Computed values

| formula | symmetry | case | functional | calculated minimum direct band gap [eV] | experimental value |
|---|---|---|---|---|---|
| C2Na2Pd | P-3m1 | +1% biaxial strain in the (0001) plane | PBEsol | 0.775 | unstrained C2Na2Pd (P-3m1): smallest direct gap = 2.09 eV (powder, diffuse reflectance) |